DFT results

| formula | symmetry | case | lab value | functional | remark | result |
|---|---|---|---|---|---|---|
| In7SrK2 | Cmcm | In 3d photoelectron line, reference: indium, in space group 139 | - | DFT (r2SCAN) | - | binding energy relative to the Fermi level 443.75 eV; chemical shift of the core level -0.15 eV; initial-state contribution to the binding energy shift -0.10 eV; screening contribution to the core-level shift -0.05 eV |
| Sn3Ba2S8 | C2/m | at 300 K | - | r2SCAN+rVV10 | - | size of cubic forces relative to harmonic forces in per cent for classical thermal motion 19; 4ph percentage of the scattering rate of heat-carrying modes 5; percentage of lattice thermal conductivity from wave-like tunnelling 8 |
| GaMnLa2O6 | P2_1/c | at 300 K | - | r2SCAN+U | - | lattice thermal conductivity κ_L in the a direction 4.7 W/(m·K); lattice thermal conductivity along [010] 4.1 W/(m·K); κ_lat (c axis) 4.3 W/(m·K) |
| PdSiS3 | C2/m | - | - | r2SCAN+rVV10 | - | E_hull 16 meV atom⁻¹; cohesive energy 4.32 eV/atom; mass per unit volume 3.70 g/cm^3 |
| AuLa4O7 | C2/m | - | - | DFT (r2SCAN) | has imaginary modes | min. phonon freq. (imag. as negative) -273 cm^-1 |
| Ti2Zn3O7 | Cmc2_1 | - | - | DFT (r2SCAN) | signs depend on the cell's orientation | electrooptic constant r33 38.3 pm/V; electrooptic constant r42 20.7 pm/V; electrooptic constant r23 19.7 pm/V; electrooptic constant r13 11.0 pm/V; electrooptic constant r51 6.62 pm/V |
| zinc-blende AlP | F-43m | - | zone-centre LO phonon 15 THz (cubic) | DFT (r2SCAN) | - | strongest IR peak position 439 cm^-1; intensity of the strongest IR band 1024 km/mol; total intensity of the IR-active modes 1024 km/mol; highest longitudinal-optic (LO) polar mode frequency 500 cm^-1 |
| CoRe2O8 | P-3m1 | - | saturation moment per atom 0.1818 μB (powder, 2 K, VSM M-H curve to 9 T) | r2SCAN+U+rVV10 | - | net spin moment 0.27 μB/atom |
| Bi2BaO6 | Fddd | - | - | DFT (r2SCAN) | - | electron–LO-phonon coupling constant α_e 2.02; electron polaron binding energy 93 meV; electron-polaron mass m_pol 0.69 m0; hole–LO-phonon Fröhlich coupling α_h 4.75; binding energy E_pol of a hole polaron 230 meV; mean energy of the longitudinal polar phonons 45 meV |
| Heusler InZrCu2 | - | Zr 3d photoelectron line, reference: zirconium, in space group 194 | - | DFT (r2SCAN) | - | binding energy relative to the Fermi level 179.55 eV; chemical shift of the core level 0.75 eV; initial-state contribution to the binding energy shift 0.85 eV; screening contribution to the core-level shift -0.10 eV |
| ordered AlSb0.5P0.5 | I-42d | - | - | r2SCAN+rVV10 | - | one-dimensional r.m.s. amplitude of vibration of aluminum atoms at 0 K 0.053 Å; one-dimensional r.m.s. amplitude of vibration of antimony atoms at 0 K 0.038 Å; one-dimensional r.m.s. amplitude of vibration of phosphorus atoms at 0 K 0.049 Å |
| MoTiBa3O8 | R3m | - | - | DFT (r2SCAN) | has imaginary modes | high-frequency dielectric constant ε_∞ 3.65; refr. index 1.91; birefringence magnitude 0.025; below-gap reflectance 0.098; electronic part of the polarisability (α_el) 24.5 Å³ per formula unit; highest longitudinal-optic (LO) polar mode frequency 941 cm^-1 |
| NiFeTi2Sb2 | R3m | - | - | HSE06 with spin–orbit coupling | - | intrinsic carrier concentration at 900 K 1e+17 cm⁻³ |
| BaCaFe4O7 | Cc | - | - | r2SCAN+U | - | root-mean-square displacement of barium atoms along a at 298 K 0.118 Å; rms vibrational amplitude of Ba in the b direction at 298 K 0.114 Å; u_rms of Ba along c at 298 K 0.151 Å; root-mean-square displacement of calcium atoms along a at 298 K 0.089 Å; rms vibrational amplitude of Ca in the b direction at 298 K 0.087 Å; u_rms of Ca along c at 298 K 0.094 Å |
| Ru3Nb2Si2 | R3m | - | - | r2SCAN with spin–orbit coupling | The undoped crystal's own electrons and holes change the coefficient by 10 μV/K or more up to 10¹⁸ per cm³ at 300 K, up to 10²⁰ at 600 K and up to 10²⁰ at 900 K, and the second set's often at heavier doping and lower temperature too. Those values, of which some even have their sign reversed, hang on the gap, and on giving electrons and holes the same relaxation time. HSE06 gives these bands a gap of 0.65 eV | intrinsic carrier concentration at 300 K 3.1e+17 cm⁻³; intrinsic carrier concentration at 600 K 8.5e+18 cm⁻³; intrinsic carrier concentration at 900 K 3.8e+19 cm⁻³ |
| MgZnO2 | I-42d | - | - | DFT (r2SCAN) | signs depend on the cell's orientation | electrooptic constant r63 1.83 pm/V; electrooptic constant r41 1.76 pm/V |
| SiAsSe3 | R-3 | electron carriers | - | r2SCAN with spin–orbit coupling | - | maximum S²σ/τ at 300 K 18 ×10¹⁰ W/(m K² s); maximum S²σ/τ at 600 K 40 ×10¹⁰ W/(m K² s); maximum S²σ/τ at 900 K 54 ×10¹⁰ W/(m K² s) |
| Al3SrLiN4 | P-1 | electron carriers | - | r2SCAN with spin–orbit coupling | - | absolute Seebeck coefficient S(T = 900 K) at doping level N = 1e+18 cm⁻³ -679 μV K⁻¹; absolute Seebeck coefficient S(T = 900 K) at doping level N = 1e+19 cm⁻³ -481 μV K⁻¹; absolute Seebeck coefficient S(T = 900 K) at doping level N = 1e+20 cm⁻³ -290 μV K⁻¹; absolute Seebeck coefficient S(T = 900 K) at doping level N = 1e+21 cm⁻³ -114 μV K⁻¹ |
| Ca2ScGaS5 | Cmc21 | - | - | DFT (r2SCAN) | - | highest longitudinal-optic (LO) polar mode frequency 423 cm^-1 |
| Sn2IF3 | Cmcm | electron carriers | - | HSE06 with spin–orbit coupling | - | absolute Seebeck coefficient S(T = 900 K) at doping level N = 1e+18 cm⁻³ -719 μV K⁻¹; absolute Seebeck coefficient S(T = 900 K) at doping level N = 1e+19 cm⁻³ -521 μV K⁻¹; absolute Seebeck coefficient S(T = 900 K) at doping level N = 1e+20 cm⁻³ -326 μV K⁻¹; absolute Seebeck coefficient S(T = 900 K) at doping level N = 1e+21 cm⁻³ -147 μV K⁻¹ |
| In2Se5 | C2/m | - | - | hybrid DFT (HSE06) | - | high-frequency dielectric constant ε_∞ 9.16; refr. index 3.03; birefringence magnitude 1.113; below-gap reflectance 0.253; electronic part of the polarisability (α_el) 33.3 Å³ per formula unit |
| ZnSrSbF | P4/nmm | - | - | r2SCAN with spin–orbit coupling | The undoped crystal's own electrons and holes change the coefficient by 10 μV/K or more up to 10¹⁹ per cm³ at 300 K, up to 10²⁰ at 600 K and up to 10²⁰ at 900 K, and the second set's often at heavier doping and lower temperature too. Those values, of which some even have their sign reversed, hang on the gap, and on giving electrons and holes the same relaxation time. r2SCAN usually makes a gap too narrow. HSE06 gives these bands a gap of 0.35 eV | electrical conductivity per relaxation time σ/τ of the undoped material at 300 K 2.5 ×10¹⁸ per Ω m s; electrical conductivity per relaxation time σ/τ of the undoped material at 600 K 5.7 ×10¹⁸ per Ω m s; electrical conductivity per relaxation time σ/τ of the undoped material at 900 K 9.4 ×10¹⁸ per Ω m s |
| NbTaZnO6 | P2_12_12 | at 300 K | - | DFT (r2SCAN) | - | frequency at 50% cumulative lattice thermal conductivity for 100 nm grains 69 cm^-1; frequency at 90% cumulative lattice thermal conductivity for 100 nm grains 271 cm^-1 |
| Cr6ScGe6 | Amm2 | - | - | DFT (r2SCAN) | - | root-mean-square displacement of germanium atoms along a at 298 K 0.063 Å; rms vibrational amplitude of Ge in the b direction at 298 K 0.084 Å; u_rms of Ge along c at 298 K 0.082 Å |
| RhP3 | Im-3 | - | - | r2SCAN with spin–orbit coupling | The undoped crystal's own electrons and holes change the coefficient by 10 μV/K or more up to 10²⁰ per cm³ at 300 K, up to 10²⁰ at 600 K and up to 10²⁰ at 900 K, and the second set's often at heavier doping and lower temperature too. Those values, of which some even have their sign reversed, hang on the overlap, and on giving electrons and holes the same relaxation time. r2SCAN can close a real gap. HSE06 gives these bands no gap | Seebeck coefficient S of the undoped material at 300 K -25 μV K⁻¹; Seebeck coefficient S of the undoped material at 600 K -18 μV K⁻¹; Seebeck coefficient S of the undoped material at 900 K -13 μV K⁻¹ |
| RbZn(HSeO3)2Br | P2/c | - | - | DFT (r2SCAN) | - | low-frequency dielectric constant 6.4 |
| spinel Sc2MgSe4 | Fd-3m | at 600 K | - | DFT (r2SCAN) | - | size of cubic forces relative to harmonic forces in per cent for classical thermal motion 27; 4ph percentage of the scattering rate of heat-carrying modes 16; percentage of lattice thermal conductivity from wave-like tunnelling 9 |
| Cr11K3S18 | C2/m | at 300 K | - | DFT (r2SCAN) | - | κ_L ∥ a (within one 100 nm grain) 1.8 W/(m·K); intragrain lattice thermal conductivity along b for a grain size of 100 nm 7.2 W/(m·K); intragranular κ_lat along the c axis (grain size 100 nm) 1.5 W/(m·K) |
| SnSrGeO5 | C2/c | - | - | DFT (r2SCAN) | - | isochoric specific heat capacity (298 K) 0.421 J/(g K) |
| Ga3In2As3S3 | Pmm2 | at 600 K | - | r2SCAN+rVV10 | - | median group velocity of heat-carrying phonons along the direction of highest thermal conductivity 1.6 km s⁻¹; τ_median of heat carriers along the axis of largest κ 6.4 ps |
| Mg2InTaO6 | R3 | at 600 K | - | DFT (r2SCAN) | - | median mean free path Λ of thermal energy carriers 27 nm; thermal-conductivity-weighted median phonon group velocity 3.4 km s⁻¹; median relaxation time of heat-carrying phonons 6.8 ps |
| AlInZn3O6 | R3m | - | - | DFT (r2SCAN) | - | second-order elastic constant C11 248 GPa; second-order elastic constant C12 137 GPa; second-order elastic constant C13 122 GPa; second-order elastic constant C33 287 GPa; second-order elastic constant C44 49.0 GPa; second-order elastic constant C14 -4.4 GPa |